DFT results

[rev-vdW-DF2] PbCN2 (lead carbodiimide) [Pnma, No. 62]: V/N = 16 Å^3/atom [experiment: PbCN2 (Pna21): volume = 15.75 Å³/atom (diffraction)]
[r²SCAN] ilmenite-type zinc metasilicate: V/N = 9 Å^3/atom [experiment: ZnSiO3 (C2/c): volume = 11.05 Å³/atom (diffraction)]
[HSE06] PbAgCs2Br6 [I4/m, No. 87]: V/N = 36 Å^3/atom
[PBEsol] CaGeO3 (calcium metagermanate) [R-3, No. 148]: V/N = 12 Å^3/atom [experiment: CaGeO3 (Pnma): volume = 10.32 Å³/atom (diffraction)]